Within LDA, TaAl3 (Cmmm) is found to have a density of states within about 0.2 eV of the Fermi level of 0.495 states/eV per atom and a mean Fermi velocity of 5.462 10⁵ m/s.

Within GGA-PBE, Bi (Im-3m) is found to have a volume of 31.5 Å³/atom. In the lab, Bi (R-3m) shows a volume of 35.07 Å³/atom (78 K, diffraction).